First-principles data

GaNb4S8 [F-43m]
functional: vdW-DF-cx
lattice constant a: 9.943 Å
experiment: a = 10.02 Å (X-ray diffraction)